ordered Sr0.25Ca0.75F2 [Pm-3m, no. 221] was studied in PBEsol (remark: without LO-TO splitting), where its highest zone-center phonon equals 393 cm-1.
CaMg2N2 [P-3m1] was studied in PET-OMat-S (machine-learned potential) (remark: without LO-TO splitting), where its highest zone-center phonon equals 474 cm-1.
ordered Si0.125Ge0.875 [P-43m, no. 215] ((110) plane strained biaxially by -2%) was studied in PBEsol (remark: without LO-TO splitting), where its highest zone-center phonon equals 401 cm-1.
Within PBEsol, ZnCdGaSc3O8 [R3m] (remark: without LO-TO splitting) is found to have a highest zone-center phonon of 659 cm-1.
Within PET-OMAD-S (machine-learned potential), LaPtZnGa intermetallic [R3m, no. 160] (remark: without LO-TO splitting) is found to have a highest zone-center phonon of 197 cm-1.
CsCl-type GaCo (+0.8% uniaxial deformation along [111]) was studied in PET-MAD-S 1.6 (machine-learned potential) (remark: without LO-TO splitting), where its highest zone-center phonon equals 246 cm-1.
Nb8C5 (niobium carbide) [R-3m, no. 166] was studied in SevenNet-l3i5 (machine-learned potential) (remark: without LO-TO splitting), where its highest zone-center phonon equals 602 cm-1.
Within PET-OMAD-S (machine-learned potential), W2MoO9 (tungsten molybdenum oxide) [P4/mmm, no. 123] (remark: without LO-TO splitting) is found to have a highest zone-center phonon of 938 cm-1.
In3P2Sb [P3m1, no. 156] was studied in PET-OMat-S (machine-learned potential) (remark: without LO-TO splitting), where its highest zone-center phonon equals 295 cm-1. Experimentally, In3P2Sb (alloy, F-43m) has a highest zone-centre phonon of 295 cm⁻¹ (film, room-temperature Raman scattering).
Within PBEsol, wurtzite-derived ZnSiN2 (remark: without LO-TO splitting) is found to have a highest zone-center phonon of 923 cm-1.
rhombohedral TiBaO3 (biaxially strained by +2% in the (0001) plane, cell otherwise fixed) was studied in PBE (remark: without LO-TO splitting), where its highest zone-center phonon equals 545 cm-1. Experiment gives unstrained TiBaO3 (R3m) a highest zone-centre phonon of 522 cm⁻¹ (single crystal, Raman scattering).
Within PBEsol, argutite (GeO2) (under +4.5% shear between [100] and [001]) (remark: without LO-TO splitting) is found to have a highest zone-center phonon of 820 cm-1. Experiment gives unstrained GeO2 (rutile, P42/mnm) a highest zone-centre phonon of 870 cm⁻¹ (single crystal, B2g, Raman).